First-principles data

KGeSb (No. 156) / MACE-MPA-0 (machine-learned potential) / formation energy -0.26 eV per atom
MgCs$_2$BrClI$_2$ (No. 71) / DFT (LDA) / ε$_s$ 7.1
Nb$_2$HfYGe$_2$ (No. 99) / DFT (r2SCAN) / density 8.418 g cm⁻³ / mean NN distance 2.804 Å / cell parameter a 3.925 Å / lattice constant c 7.664 Å / avg. NN distance at the Hf site (13 neighbors) 3.215 Å
Cu$_3$Sr$_2$BaO$_6$ (No. 12) / MACE-MPA-0 (machine-learned potential) / mean atomic volume 14.3 Å3/atom
MnGeO$_3$ (manganese metagermanate) (No. 51) / DFT (r2SCAN) (remark: not the ground state; doubtful: it includes the strain energy of another functional's geometry) / formation energy -1.81 eV per atom
MoW$_2$VSi$_8$ (No. 47) / DFT (PBEsol) / electron-phonon resistivity at 300 K 24.3 uOhm cm
Sn$_2$Be$_2$PAs$_3$ (No. 5), (001) in-plane biaxial strain of -1.5% / hybrid DFT (HSE06) / frequency of the lowest Γ-point optical mode (negative values denote imaginary frequencies) 87.37 cm^-1
NiNbTa$_2$ (No. 123) / MACE-MPA-0 (machine-learned potential) / frequency of the lowest Γ-point optical mode (negative values denote imaginary frequencies) 81.60 cm^-1
SiGe (No. 51) / SevenNet-l3i5 (machine-learned potential) / mean atomic volume 21.9 Å3/atom
MgHg3Te4 (P-43m) / DFT (PBEsol) / frequency of the highest optical mode at Γ in the computed cell 240.6 cm^-1 / formation energy referenced to the F$\bar{4}$3m phases of HgTe and MgTe 12.73 meV/atom
AlGa$_4$P$_2$Sb$_3$ (No. 160) / hybrid DFT (HSE06) (remark: doubtful) / computed smallest valence-to-conduction band gap at the same k-point 0.201 eV
CuW$_2$CS$_2$ (No. 156) / hybrid DFT (HSE06) / computed energy band gap 0.00 eV
AlBr$_2$ (No. 12), fixed GaBr$_2$ cell / r2SCAN+D3(BJ) (remark: without LO-TO splitting) / maximum zone-center phonon frequency (no LO-TO splitting) 485 cm^-1
Ga$_3$Al$_2$N$_5$ (No. 44) / DFT (r2SCAN) / bulk modulus K 203 GPa
Au$_3$Ba$_2$ (No. 166) / DFT (PBEsol) / formation energy -0.65 eV per atom
LaRhNi (Imma) / DFT (r2SCAN) / electron-phonon resistivity at 300 K 36.2 uOhm cm
Ga$_5$P$_2$As$_3$ (No. 160) / hybrid DFT (HSE06) / computed smallest valence-to-conduction band gap at the same k-point 1.802 eV; vs observed: GaAs0.6P0.4 (alloy, F-43m): band gap 1.91 eV (300 K)
In$_7$P$_2$As$_2$Sb$_3$ (No. 160), uniaxial [0001] strain of +1.2% / PET-OMat-S (machine-learned potential) / frequency of the lowest Γ-point optical mode (negative values denote imaginary frequencies) 19.98 cm^-1
PbSi$_7$ (No. 8) / DFT (r2SCAN) / frequency of the lowest Γ-point optical mode (negative values denote imaginary frequencies) 55.89 cm^-1
CsTlSe (P4/nmm) / hybrid DFT (HSE06) / computed energy band gap 1.59 eV
InBAl6N8 (P3m1) / DFT (PBEsol) (remark: doubtful) / average electronic part of the relative permittivity 5.131 / long-wavelength refractive index n$_∞$ averaged over polarisation directions 2.265
Ga$_3$AlSe$_2$S$_2$ (No. 6) / DFT (r2SCAN) (remark: doubtful: it includes the strain energy of another functional's geometry) / formation energy referenced to the P2/m phases of Ga$_2$SeS and Al$_2$SeS -12.67 meV/atom
Ga$_2$B$_4$As$_3$Sb$_3$ (No. 156), +2% biaxial strain in (0001), no Poisson relaxation / DFT (r2SCAN) / E$_{strained}$ − E$_{unstrained}$ 10.67 meV/atom / direction-averaged in-plane stress σ$_{ip}$ (positive for tension) 4.323 GPa
HfTiC2 (Pmmn) / PET-OMAD-S (machine-learned potential) / polycrystalline shear modulus in the Voigt-Reuss-Hill approximation 164.6 GPa / VRH Young's modulus 402.9 GPa / polycrystalline Poisson's ratio ν (Hill average) 0.224 / polycrystalline longitudinal sound velocity 7.037 km/s / shear sound speed (polycrystalline) 4.196 km/s / Debye temperature Θ$_D$ from the average sound velocity 619.5 K